At the HSE06 level, orthorhombic La₂RuGe (space group Amm2) shows an average volume per atom of 25.4 A^3/atom.
According to PBEsol, cubic MgPdAgIn (space group F-43m) has an average volume per atom of 17.2 A^3/atom.
According to SevenNet-0 (machine-learned potential), tetragonal ScAuF₄ (space group P4/mmm) has an average volume per atom of 13.7 A^3/atom.
At the LDA level, NaBrF2 (space group P63/mmc) (-0.5% uniaxial strain along [0001]) shows an average volume per atom of 16.8 A^3/atom.
At the SevenNet-l3i5 (machine-learned potential) level, LaBi2Sb (space group C2/m) shows an average volume per atom of 30.9 A^3/atom.
According to r²SCAN, brownmillerite-type Sr₂In₂O₅ has an average volume per atom of 15.6 A^3/atom. In experiments on it, the volume is 15.46 Å³/atom (diffraction).
At the r2SCAN+SOC level, Ti3MoSi2 (space group Fmm2) (-1% uniaxial strain along [010]) shows an average volume per atom of 15.0 A^3/atom.
At the PET-OMAD-S (machine-learned potential) level, monoclinic K₂CdBrCl₃ (space group Cm) shows an average volume per atom of 28.4 A^3/atom.
According to PET-OMAD-S (machine-learned potential), monoclinic Sr₂MgAlIn₂ (space group Cm) (uniaxial strain ε = +0.75% along [010]) has an average volume per atom of 28.0 A^3/atom.
At the PBEsol level, NaAg3Sr2S4 (space group Cm) shows an average volume per atom of 21.8 A^3/atom.
According to MACE-MPA-0 (machine-learned potential), hexagonal TaAg₃ (space group P-6m2) has an average volume per atom of 17.9 A^3/atom.
At the MACE-MPA-0 (machine-learned potential) level, tetragonal V₄Fe₅CoAl₂ (space group I4/mmm) shows an average volume per atom of 11.9 A^3/atom.
According to r²SCAN, orthorhombic Nb₂CoSi₂ (space group Immm) has an average volume per atom of 14.0 A^3/atom.
At the PBEsol level, rhombohedral MgSnN₂ (space group R3m) shows an average volume per atom of 14.1 A^3/atom.
At the TPSS level, tetragonal Al₃AsSb₂ (space group I-4m2) (-3.6% isotropic strain within the (001) plane) shows an average volume per atom of 26.5 A^3/atom.
At the PBEsol level, orthorhombic RbKAuAs (space group Ama2) shows an average volume per atom of 30.3 A^3/atom.
According to PBEsol, orthorhombic La₄RuCu (space group Cmmm) has an average volume per atom of 31.8 A^3/atom.
According to HSE12s+SOC, rhombohedral RuPt₂Al₄ (space group R-3m) (uniaxial strain ε = +2% along [0001]) has an average volume per atom of 15.0 A^3/atom.
At the r²SCAN level, MgZn3Se2Te2 (space group P3m1) shows an average volume per atom of 26.8 A^3/atom.
At the PBEsol level, orthorhombic Ta₆NiPt₃ (space group Amm2) (remark: doubtful: it relaxed to a cell whose proportions differ from the given one's by over 8%) shows an average volume per atom of 16.2 A^3/atom.
According to SevenNet-l3i5 (machine-learned potential), VRh (space group Cmmm) (-0.8% uniaxial strain along [001]) has an average volume per atom of 13.7 A^3/atom. When unstrained VRh (P4/mmm) is measured, the volume is 13.58 Å³/atom (diffraction).
According to PBEsol, MgSO4 (space group Cmcm) has an average volume per atom of 11.1 A^3/atom. Experimentally, it has a volume of 10.96 Å³/atom (4 K, diffraction).
According to vdW-DF-cx, monoclinic Nb₆Cr (space group C2/m) has an average volume per atom of 16.8 A^3/atom.
According to r2SCAN+D3(BJ)-ATM, monoclinic Ag₄Ge₂S₄TeSe (space group Cm) has an average volume per atom of 24.0 A^3/atom.